Calculations on Zr3AlC (space group Pm-3m) with PET-OMat-S (machine-learned potential) yield a volume of 18.5 Å³ per atom. With DFT (PBEsol), we obtain for CoCu2 (space group Cmcm) a volume of 11.1 Å³ per atom. With EAM (force field), we obtain for TiMo (space group Pmmm) (1 + 1 superlattice) (remark: doubtful: it relaxed to a cell whose proportions differ from the given one's by over 8%) a volume of 17.3 Å³ per atom. Calculations on YNi2In (space group Pmma) with SevenNet-l3i5 (machine-learned potential) yield a ΔHf of -0.47 eV atom⁻¹. Calculations on Cr6CoRh (space group Pm-3) (1 + 1 superlattice) with MS0 (remark: doubtful) yield a ΔHf of 0.23 eV atom⁻¹. Calculations on ditungsten boride (space group Pbcn) with PET-MAD-S 1.6 (machine-learned potential) yield a ΔHf of -0.13 eV atom⁻¹. In experiments on W2B (tetragonal C16 CuAl2-type, I4/mcm), the formation enthalpy is -65.3 kJ/mol (298 K). With r2SCAN meta-GGA, we obtain for ScTiAu2 (space group P2/m) (2 + 2 superlattice) a volume of 18.1 Å³ per atom. Calculations on Sr2H2O2ClBr (space group P3m1) with DFT (PBEsol) yield a volume of 18.8 Å³ per atom. Calculations on Ti4CrMoCo2 (space group P4/mmm) (1 + 1 superlattice) with WC yield a near-Fermi-level density of states (DOS, window half-width ≈ 0.4 eV) of 0.971 states/eV per atom, a spin polarization near the Fermi level of -5.46 % and a largest local spin magnetic moment μ_spin of 0.415 Bohr magnetons. Calculations on ZnSnAsP (space group I2_12_12_1) (1 + 1 superlattice) with MACE-MPA-0 (machine-learned potential) yield a volume of 24.7 Å³ per atom. Calculations on hexagonal niobium diboride with HSE06 hybrid DFT (remark: doubtful: it includes the strain energy of another functional's geometry) yield a ΔHf of -0.81 eV atom⁻¹. As measured, it has a formation enthalpy of -180 kJ/mol (give or take 0.016, one of five measurements, from −0.60 to −0.85 eV, at 298 K). With DFT (PBEsol), we obtain for ordered Ta0.5Nb0.5RuCoAl (space group P-4m2) (2 + 2 superlattice) a near-Fermi-level density of states (DOS, window half-width ≈ 0.4 eV) of 0.612 states/eV per atom, a spin polarization near the Fermi level of 40.68 % and a largest local spin magnetic moment μ_spin of 0.874 Bohr magnetons. With HSE06 hybrid DFT, we obtain for ordered ZrIn0.5Al0.25Ga0.25 (space group Cmmm) (1 + 1 superlattice) a near-Fermi-level density of states (DOS, window half-width ≈ 0.4 eV) of 0.523 states/eV per atom. Calculations on a 2D sheet of Ti2PSe2 (two layers, parallel, Se over Ti) with PBEsol+DMFT yield a maximum long-time d-shell magnetic moment in the paramagnetic phase of 0.090 Bohr magnetons, a max. instantaneous d moment of 1.547 Bohr magnetons and a mass enhancement factor of 1.128. With PET-OMat-S (machine-learned potential), we obtain for TaNi3Al2 (space group P4/mmm) a C44 of 117.9 GPa, a Poisson's ratio νH in the Hill approximation of 0.331, a longitudinal wave velocity of the polycrystalline aggregate of 5.408 km s⁻¹, a polycrystalline shear wave velocity of 2.719 km s⁻¹ and a θD from elastic constants of 388.6 K. Calculations on Co2HfSiGe (space group I4mm) (1 + 1 superlattice) with r2SCAN meta-GGA yield a volume of 13.6 Å³ per atom.